Computed values

Formula & Symmetry & Case & Theory & Remark & Result & measured \\
\hline
orthorhombic CsBr$_3$ (cesium tribromide) & Pnma, No. 62 & selenium atom occupying a bromine lattice site (4-fold site), 1 out of 24 & PBE0 & - & computed widest gap near the Fermi level 2.611 eV; computed gap between filled and empty levels 2.611 eV; net spin moment of the cell 1 μB; largest spin moment on one atom 0.372 μB & - \\
CdZnTe2 & P3m1 & Sb substituting for Te (next to 1 Cd and 3 Zn), 1 in 18 & DFT-HSE06 & - & computed widest gap near the Fermi level 1.608 eV; computed gap between filled and empty levels 0.000 eV & - \\
SrCaNI & R3m & - & DD-r2SCANH & - & computed widest gap near the Fermi level 3.755 eV; computed gap between filled and empty levels 3.755 eV & - \\
monoclinic InGa$_4$N$_5$ & Cm, No. 8 & neutral nitrogen vacancy defect (site 4 of 5), 30-atom supercell & DFT-HSE06 & - & computed widest gap near the Fermi level 2.711 eV; computed gap between filled and empty levels 0.000 eV & InGa4N5 (alloy, P63mc): band gap 2.58 eV (film, 51 nm, band-edge photoluminescence peak) \\
orthorhombic Na$_5$WNO$_4$ & Cmc2$_1$, No. 36 & carbon atom occupying a nitrogen lattice site, 1 out of 4 & DSH & doubtful & computed widest gap near the Fermi level 2.908 eV & - \\
rhombohedral Rb$_2$LiGaF$_6$ & R$\bar{3}$m, No. 166 & cadmium atom occupying a gallium lattice site (site 2 of 2), 1 out of 4 & DFT-HSE06 & - & computed widest gap near the Fermi level 6.879 eV; computed gap between filled and empty levels 0.000 eV; net spin moment of the cell 1 μB; largest spin moment on one atom 0.149 μB & - \\
trigonal CsYSnCl$_6$ & P312, No. 149 & - & DFT-PBEsol & - & computed widest gap near the Fermi level 3.860 eV; computed gap between filled and empty levels 3.860 eV & - \\
tetragonal Al$_2$CO (aluminum monoxycarbide) & I$\bar{4}$2d, No. 122 & - & N12-SX & - & computed widest gap near the Fermi level 2.727 eV; computed gap between filled and empty levels 2.727 eV & - \\
CsNa2Bi & Pmmn & - & DFT-HSE06 & - & computed widest gap near the Fermi level 0.448 eV; computed gap between filled and empty levels 0.448 eV & - \\
rhombohedral Y$_2$Sc$_4$InN$_7$ & R$\bar{3}$m, No. 166 & lutetium atom occupying a scandium lattice site (site 2 of 2), 1 out of 12 & DFT-HSE06 & - & computed widest gap near the Fermi level 1.298 eV; computed gap between filled and empty levels 1.298 eV & - \\
monoclinic MgCd$_4$Zn$_3$S$_8$ & Pm, No. 6 & indium atom occupying a cadmium lattice site (site 3 of 4), 1 out of 8 & DFT-PBEsol & - & computed widest gap near the Fermi level 1.133 eV; computed gap between filled and empty levels 0.000 eV & - \\
orthorhombic CdZn$_3$S$_3$Se & Pmm2, No. 25 & - & mBEEF & - & computed widest gap near the Fermi level 2.259 eV; computed gap between filled and empty levels 2.259 eV & - \\
tetragonal SrTeO$_4$ (strontium tellurate) & I4$_1$/a, No. 88 & - & DSH & - & computed widest gap near the Fermi level 6.259 eV; computed gap between filled and empty levels 6.259 eV & - \\
orthorhombic RbPb$_2$Br$_5$ & Fmmm, No. 69 & bismuth atom occupying a lead lattice site, 1 out of 8 & DFT-PBEsol & - & computed widest gap near the Fermi level 2.369 eV; computed gap between filled and empty levels 0.000 eV & undoped RbPb2Br5 (tetragonal (NH4)Pb2Br5 type, I4/mcm): optical gap 3.36 eV (powder, 300 K, diffuse reflectance UV-Vis) \\
tetragonal CuGaBr$_4$ & I$\bar{4}$, No. 82 & neutral gallium on the copper site, 30-atom supercell & DFT-r2SCAN & - & computed widest gap near the Fermi level 2.235 eV; computed gap between filled and empty levels 2.235 eV & - \\
scheelite-type BaWO4 & I41/a & Mn substituting for W, 1 in 4 & DD-RSH-CAM & doubtful & computed widest gap near the Fermi level 3.090 eV & - \\
monoclinic Sc$_4$S$_5$Se & C2/m, No. 12 & calcium atom occupying a scandium lattice site (next to 5 S and 1 Se), 4.17% Ca-doped & DFT-HSE06 & - & computed widest gap near the Fermi level 0.947 eV; computed gap between filled and empty levels 0.000 eV & - \\
monoclinic MgBe$_2$S$_3$ & Cc, No. 9 & - & DD-r2SCANH & - & computed widest gap near the Fermi level 4.764 eV; computed gap between filled and empty levels 4.764 eV & - \\
tetragonal Zn$_2$GeO$_4$ (zinc germanate) & I4$_1$/amd, No. 141 & - & DFT-HSE06 & - & computed widest gap near the Fermi level 3.409 eV; computed gap between filled and empty levels 3.409 eV & Zn2GeO4 (willemite, R-3): band gap 4.6 eV \\
trigonal GeSi$_5$C$_5$Sn & P3, No. 143 & - & CAM-B3LYP & - & computed widest gap near the Fermi level 5.516 eV; computed gap between filled and empty levels 5.516 eV & - \\
1T-tin diselenide & P$\bar{3}$m1, No. 164 & - & r2SCAN+D3(BJ)-ATM & - & computed widest gap near the Fermi level 0.960 eV; computed gap between filled and empty levels 0.960 eV & band gap 1.03 eV (CdI2 type, single crystal, 77 K, indirect, forbidden transitions, phonon energy ignored, optical absorption edge) \\
triclinic Zr$_5$S$_2$Se$_8$ & P$\bar{1}$, No. 2 & arsenic atom occupying a sulfur lattice site, 1 out of 4 & HSE06+D3(BJ) & - & computed widest gap near the Fermi level 0.639 eV; computed gap between filled and empty levels 0.000 eV & - \\
SrGe2 & Pnma & - & DFT (LDA) & - & computed widest gap near the Fermi level 0.400 eV; computed gap between filled and empty levels 0.400 eV & - \\
triclinic Ag$_2$ZnSnS$_3$Te & P1, No. 1 & selenium atom occupying a sulfur lattice site (site 2 of 2), 1 out of 15 & r2SCAN50 & - & computed widest gap near the Fermi level 3.438 eV; computed gap between filled and empty levels 3.438 eV & - \\